DFT results

Within hybrid DFT (HSE06), S on the N site (SN) in Ga2MgGeN4 (I-42m) (25% S doping) is found to have a calculated HOMO-LUMO gap of 0.000 eV.

Within r2SCAN+D3(BJ)-ATM, ScBi2S4Cl (C2/m) (remark: doubtful: it includes the strain energy of another functional's geometry) is found to have a ΔEf of -1.2 eV/atom.

Within DFT (r2SCAN), Al substituting for Ga (16-fold site) in Y7Ga3N2 (P2/m) (1 in 6) is found to have a lattice parameter along the a axis of 4.763 Å, a b of 4.629 Å, a c of 12.16 Å, an average of the 16 shortest interatomic distances from the doping site of 3.532 Å and a volume change per atom of 0.174 %.

Within hybrid DFT (HSE06), ZrHfGe2O8 (Imm2) is found to have a lattice parameter along the a axis of 6.559 Å, a b of 6.535 Å, a c of 6.143 Å, a mass density of 6.848 g/cc, a ⟨dNN⟩ of 1.904 Å and a Zr–neighbour distance averaged over the 6 closest atoms of 2.076 Å.

Ta substituting for W in WN2 (Fd-3m) (1 in 8) was studied in DFT-LDA (remark: doubtful), where its net magnetic moment of the simulation cell (spin only) equals 0.001 μ_B and its largest atomic spin magnetic moment equals 0.000 μ_B.

Within r2SCAN+SOC, Bi2AuLa (P4/nmm) is found to have a DOS within ~0.4 eV of EF of 0.339 states/eV per atom.

A neutral Al self-interstitial (Al_{i}) in Al2Pt3La (P6/mmm) (36 atoms per supercell, pure elements as reference) was studied in DFT (r2SCAN) (remark: doubtful), where its formation enthalpy equals 1.8 eV.

a ZnTiZr4(010) slab (Cmmm) (film 12.9 angstroms in thickness) was studied in PBEsol+DMFT, where its max. long-lived d moment (PM state) equals 0.325 μ_B, its largest equal-time local magnetic moment of any d shell equals 1.692 μ_B and its effective mass enhancement equals 1.052.

Within DFT (r2SCAN), a neutral Mg vacancy (VMg) (site 2 of 4) in Sn3Mg4Ge3O16 (P3m1) (26-atom supercell) is found to have an average outward displacement of the defect's nearest neighbors of 0.088 Å and a displacement d_max of the most displaced host atom of 0.139 Å.

Within MACE-MPA-0 (machine-learned potential), a lithium metaplumbate(010) slab (C2/c) (film 9.3 angstroms in thickness) is found to have a γ_surf of 1.4 J m⁻².

ThCr2Si2-type Fe2TbGe2 was studied in HSEsol (remark: doubtful: the run may have ended in a false, metastable or unconverged electronic or spin state), where its magnetic moment equals 2.3 μB/atom. As measured, Fe2TbGe2 (I4/mmm) has a saturation moment per atom of 1.7 μB (in a saturating field, along c, 2 K, SQUID magnetisation at 70 kOe).

Within DFT (PBEsol), AlRbS2 (C2) is found to have a GH of 6.38 GPa, a Young's modulus E in the Hill approximation of 16.89 GPa and a Poisson's ratio (Hill) of 0.323.